First-principles data

crystal & symmetry & system & theory & result & measured \\
\hline
B2 AlRu & Pm-3m & - & revPBE & density of states within about 0.2 eV of the Fermi energy 0.833 states/eV per atom; average Fermi velocity 5.328 10⁵ m/s; Hill shear modulus 105.6 GPa; Hill-averaged Young's modulus 268.7 GPa; single-crystal elastic constant C11 305.8 GPa; single-crystal elastic constant C12 141.9 GPa & shear modulus = 106 GPa (polycrystal, experimental column of Table 8), Young's modulus = 271 GPa (polycrystal, experimental column of Table 8) \\
orthorhombic Ge$_{8}$SiC & Imm2, #44 & [100]–[010] shear strain: +1.12% & r2SCAN+rVV10 & density of states within about 0.2 eV of the Fermi energy 0.053 states/eV per atom; energy relative to the unstrained structure 0.360 meV atom⁻¹; shear stress τ 0.514 GPa & - \\